Crystal	Symmetry	Case	Functional	Remark	CBM depth below vacuum [eV]	lab value
(001) KSbS$_2$ surface	#15	5.9 Å thick film	HSE06@PBE	-	3.17	-
(0001) yttrium sesquioxide surface	#167	12.5 Å thick film	HSE06@PBE	-	0.96	Y2O3 (Ia-3): electron affinity = 1.84 eV
Sn$_4$Se$_5$S$_3$	#8	isolated sheet, 2-layer stack	r²SCAN+D3(BJ)	doubtful	5.25	-
(111) antifluorite dilithium oxide surface	-	13.2 Å thick film	r2SCAN	-	0.66	-
(11-20) Al$_2$NP surface	#156	3.5 Å thick film	PBEsol	-	3.18	-
(100) Al$_5$P$_2$As$_3$ surface	#119	5.9 Å thick film	PBEsol	-	5.21	-
(100) Al$_2$In$_3$P$_5$ surface	#119	8.1 Å thick film	PBE	-	4.13	-
WMoO4	Cm	sheet, 2 layers	PBE+D3(BJ)	-	5.41	-
SnGe3	P3m1	(11-20) surface, 6.2 Å film, hydrogen-capped	PBEsol	-	3.23	-
(001) rutile hafnium(IV) oxide surface	-	4.9 Å thick film	vdW-DF-C09	-	1.97	HfO2 (phase not stated): electron affinity = 2.7 eV
(0001) β-trisilicon tetranitride surface	-	5.8 Å thick film	PBEsol	-	3.90	Si3N4 (amorphous): electron affinity = 2.1 eV
GaInS$_2$	#160	isolated sheet, 3-layer stack	r²SCAN+D4	doubtful	5.00	-
WSSe	#44	isolated sheet, 2-layer stack	PBE	-	3.77	-
ZnSnO3	C2/m	(001) surface, 7.7 Å film	HSE06@PBE	-	5.93	-
ZrHfS$_2$Se$_2$	#12	isolated sheet, 2-layer stack	optB86b-vdW	-	5.45	-
(110) SnSeS surface	#74	8.1 Å thick film	r2SCAN	-	5.05	-
zinc-blende AlP	F-43m	(110) surface, 3.9 Å film	HSE06@PBE	-	3.49	-
HgPbSeTe	#186	isolated sheet, 2-layer stack	PBEsol+D3(BJ)	doubtful	5.40	-
SnGeS2Se2	-	sheet	PBEsol	-	5.66	-
BiSbSeTe$_2$	-	isolated sheet	PBE+D3(BJ)	doubtful	4.39	-
(11-20) gallium mononitride surface	-	4.8 Å thick film	PBE0@PBE	-	3.56	GaN (wurtzite, P63mc): electron affinity = 4.2 eV
(100) Cd$_5$Se$_4$Te surface	#119	6.7 Å thick film	PBE	-	4.17	-
(11-20) GaAlSbBi surface	#160	4.5 Å thick film	PBE	-	3.74	-
(110) zinc-blende cadmium monosulfide surface	#216	18.6 Å thick film	HSE06@PBE	-	4.39	CdS (P63mc): electron affinity = 4.5 eV
monoclinic indium(II) selenide	-	isolated sheet, 3-layer stack	PBE0@PBE	-	3.48	InSe (layered, R3m): electron affinity = 4.45 eV (few layers)
(100) In$_2$Sc$_3$N$_5$ surface	#12	14.0 Å thick film	rev-vdW-DF2	-	3.92	-
SnGeS$_2$	#26	isolated sheet, 3-layer stack	LDA	doubtful	3.36	-
Li4CaMgSi2	R3m	(11-20) surface, 6.7 Å film	PBEsol	-	3.30	-
(111) germanium surface	-	H-capped slab of thickness 13.3 Å	HSE03	-	3.93	-
GeSi2N4	P21/m	(010) surface, 5.9 Å film	PBEsol	-	4.46	-
Sb$_2$S$_2$BrI	#31	isolated sheet, 1-layer-thick film	PBE0@PBE	doubtful: the step to a band edge, which was taken from another method's bands, may not hold here	3.23	-
(11-20) AlGaInN$_3$ surface	#156	9.8 Å thick film	HSE06@PBE	-	4.06	-